First-principles data

HfBr$_{2}$ (Fm-3m, #225) by PBEsol => electronic density of states near the Fermi level (within about 0.2 eV) 1.506 states/eV per atom, Drude ħω_p (rms average over x, y and z) 3.145 eV, mean ρ$_{0}$ × λ over crystal directions 11.59 10⁻¹⁶ Ω m²
Cu3Au-type Cu$_{3}$Pt, uniaxially strained by +2.4% along [001], zero transverse strain by r²SCAN => calculated bandgap 0.00 eV [experiment: unstrained Cu3Pt (ordered L1_2, Pm-3m): band gap = 0 eV (metallic, no gap)]
CuAu-ordered AlGaN$_{2}$ (P-4m2, #115), biaxially strained by +1% in the (001) plane by PBEsol => G$_{VRH}$ 110.5 GPa, E$_{Hill}$ 277.4 GPa, elastic tensor component C$_{11}$ 371.2 GPa, elastic tensor component C$_{12}$ 50.82 GPa, elastic tensor component C$_{13}$ 149.4 GPa
AlGa$_{2}$P$_{3}$ (I-4m2, #119) by HSE06@PBE => calculated minimum direct band gap 2.502 eV
wurtzite InN (P63mc), +1.5% biaxial strain in the (0001) plane by PBEsol => out-of-plane strain ε$_{⊥}$ for the (0001) orientation -1.226 %
GaBNP (P3m1, #156), biaxially strained by +3% in the (0001) plane, cell otherwise fixed by PBEsol => mean nearest-neighbor separation 1.800 Å, smallest first-neighbour distance of phosphorus 2.026 Å, longest P–neighbour distance in the first coordination sphere 2.026 Å
rock-salt NaBr (Fm-3m, #225) by PBE => ν$_{VRH}$ 0.257, speed of sound (longitudinal, polycrystalline) 3.329 km/s, S-wave velocity of the polycrystalline material 1.904 km/s, θ$_{D}$ from the mean sound velocity 208.7 K [experiment: Poisson's ratio = 0.264 (rock salt, 295 K, Hill average of single-crystal elastic constants, ultrasonic pulse), longitudinal speed of sound = 3.33 km/s (NaCl structure, polycrystal, derived from elastic constants and density, VRH average), transverse speed of sound = 1.89 km/s (at 298 K), Debye temperature = 225 K (measured at about half the Debye temperature)]
GePbC$_{2}$ (P-4m2, #115) by PBEsol => enthalpy of formation 1.00 eV atom⁻¹
MoNbSiC (P-6m2, #187) by r²SCAN => electronic density of states near the Fermi level (within about 0.2 eV) 0.392 states/eV per atom, G$_{VRH}$ 114.4 GPa, E$_{Hill}$ 294.7 GPa, elastic tensor component C$_{11}$ 331.4 GPa, elastic tensor component C$_{12}$ 159.8 GPa, elastic tensor component C$_{13}$ 192.9 GPa
rock-salt RbH (Fm-3m, #225) by PET-OMAD-S (machine-learned potential) (remark: without LO-TO splitting) => top zone-centre optical mode 405 cm^-1
PdRuHfSi$_{2}$ (I-4m2, #119), lattice fixed to that of HfRuNiSi$_{2}$ by revPBE => electronic density of states near the Fermi level (within about 0.2 eV) 0.379 states/eV per atom
AlInScN$_{3}$ (P3m1, #156) by PBE (remark: doubtful) => hole effective mass m$_{h}$* harmonically averaged over directions 0.708 m0
Al$_{2}$GaP$_{2}$As (P3m1, #156) by GFN1-xTB (tight binding) => volume per atom 21.9 A^3/atom
2H-InAgO$_{2}$ by PET-OMAD-S (machine-learned potential) => elastic tensor component C$_{44}$ 10.39 GPa, ν$_{VRH}$ 0.384
WSiC$_{2}$ (P6$_{3}$mc, #186) by PET-OMat-S (machine-learned potential) => volume per atom 11.7 A^3/atom
Cu3Au-type Pb$_{3}$Na by PBE => electronic density of states near the Fermi level (within about 0.2 eV) 0.535 states/eV per atom
rock-salt BaO (Fm-3m, #225), at 6 GPa by LDA => G$_{VRH}$ 43.82 GPa, E$_{Hill}$ 116.5 GPa, elastic tensor component C$_{11}$ 212.0 GPa, elastic tensor component C$_{12}$ 63.94 GPa, elastic tensor component C$_{44}$ 30.41 GPa [experiment: BaO (Fm-3m) at ambient pressure: C12 = 50 GPa (experimental value quoted from Madelung's handbook), C44 = 35.5 GPa (single crystal, 293 K, ultrasonic); BaO (cubic, Fm-3m) at ambient pressure: shear modulus = 36 GPa (single crystal, 298 K, Hill average from single-crystal moduli); BaO (rock salt, Fm-3m) at ambient pressure: C11 = 126.14 GPa (298 K)]
NbVC (I-4m2, #119) by PET-MAD-S 1.6 (machine-learned potential) => G$_{VRH}$ 83.23 GPa, E$_{Hill}$ 217.2 GPa, elastic tensor component C$_{11}$ 404.5 GPa, elastic tensor component C$_{12}$ 148.1 GPa, elastic tensor component C$_{13}$ 97.98 GPa, elastic tensor component C$_{33}$ 241.8 GPa
ZnPbS$_{2}$ (P-4m2, #115) by SCAN => hole effective mass m$_{h}$* harmonically averaged over directions 0.581 m0
wurtzite CdS (P6$_{3}$mc, #186), biaxially strained by +1.5% in the (0001) plane, cell otherwise fixed by MS2 => calculated minimum direct band gap 1.463 eV [experiment: unstrained CdS (P63mc): band gap = 2.42 eV]
Li$_{8}$Se$_{3}$O (Pm-3m, #221) by PBE (remark: doubtful: the cell and its end members may not have kept one structure) => alloy formation enthalpy from the Fm-3m parent compounds Li$_{2}$O and Li$_{2}$Se 112.7 meV per atom
half-Heusler HfPtGe (F-43m) by LDA => calculated bandgap 1.20 eV
CsCl-type CsBr (Pm-3m, #221), at 4 GPa by PBEsol => lattice parameter a 4.021 Å, volumetric mass density 5.434 g cm⁻³, mean nearest-neighbor separation 3.483 Å, smallest first-neighbour distance of bromine 3.483 Å, longest Br–neighbour distance in the first coordination sphere 3.483 Å, ΔV/V$_{0}$ -15.08 % [experiment: CsBr (CsCl type, Pm-3m) at ambient pressure: a = 4.286 Å (298 K), density = 4.44 g/cm³ (293 K)]
Cu$_{2}$PtRh (P4/mmm, #123) by PET-OMat-S (machine-learned potential) => enthalpy of formation 0.04 eV atom⁻¹